DFT results

VRh2Sn (space group I4/mmm, No. 139) by r2SCAN meta-GGA → net magnetic moment μ 0.47 μ_B/atom
Tl2VI6O18 (space group P-1, No. 2) by r2SCAN meta-GGA → net magnetic moment μ 0.04 μ_B/atom
V4AlSe8 (space group F-43m, No. 216) by DFT (PBE) → net magnetic moment μ 0.38 μ_B/atom
TiCrN2 (space group R-3m, No. 166), at 6 GPa by DFT (PBEsol) → net magnetic moment μ 0.50 μ_B/atom
CrSeTe (space group P3m1) by optB88-vdW → net magnetic moment μ 0.80 μ_B/atom
CsCl-type DyZn by DFT (PBE) → net magnetic moment μ 2.34 μ_B/atom
MgCu2O3 (space group Cmc21, No. 36) by DFT (PBE) → net magnetic moment μ 0.28 μ_B/atom
LiGdO2 (space group Pnma, No. 62) by PBE+U → net magnetic moment μ 0.00 μ_B/atom
MnFe2Ni3 (space group P4/mmm) by rSCAN → net magnetic moment μ 1.80 μ_B/atom
PbCaRu2O6 (space group I-42m, No. 121) by DFT (PBE) → net magnetic moment μ 0.34 μ_B/atom
Fe5B2Ge (space group I4/mcm, No. 140), on the lattice of Fe5B2Si by DFT (PBE) → net magnetic moment μ 1.10 μ_B/atom
CuAuO2 (space group R-3m), at 2 GPa by r2SCAN meta-GGA → net magnetic moment μ 0.41 μ_B/atom
VSeO5 (space group Pnma, No. 62), on the lattice of SnSeO5 by DFT (PBE) → net magnetic moment μ 0.14 μ_B/atom
GdCuAl (space group P63/mmc) by DFT (PBE) → net magnetic moment μ 2.45 μ_B/atom; vs experimental value: GdCuAl (Fe2P type, P-62m): saturation moment per atom 2.33 μB (printed per rare-earth atom)
EuSrAsI (space group R3m, No. 160), +4.5% shear strain between [1-100] and [0001] by DFT (PBEsol) → net magnetic moment μ 1.75 μ_B/atom
CaCd9Co2 (space group P6/mmm, No. 191) by rSCAN (remark: doubtful: the run may have ended in a false, metastable or unconverged electronic or spin state) → net magnetic moment μ 0.00 μ_B/atom
1T-FeCl2 (space group P-3m1), -3% biaxial strain in the (0001) plane by DFT-LDA → net magnetic moment μ 1.33 μ_B/atom; vs experimental value: unstrained FeCl2 (R-3m): saturation moment per atom 1.467 μB (single crystal, in a saturating field, 4.2 K, saturation magnetisation above the metamagnetic transition)
Co3NiV8 (space group Pm-3m) by DFT (PBEsol) (remark: doubtful) → net magnetic moment μ 0.11 μ_B/atom
Ag2GaVTe4 (space group I-4, No. 82), +3% uniaxial strain along [001] by DFT (PBE) → net magnetic moment μ 0.25 μ_B/atom
CoAgAl2 (space group P4/mmm, No. 123) by DFT-LDA → net magnetic moment μ 0.08 μ_B/atom
AgMnP2O7 (space group P21, No. 4) by PBE+U → net magnetic moment μ 0.36 μ_B/atom
CaLu2FeO6 (space group R-3) by DFT (PBEsol) → net magnetic moment μ 0.20 μ_B/atom
FeCo6Pt7 (space group P4/mmm, No. 123) by DFT (PBE) → net magnetic moment μ 1.23 μ_B/atom
MnFeCr4S8 (space group F-43m, No. 216) by DFT (PBE) (remark: not the ground state) → net magnetic moment μ 1.45 μ_B/atom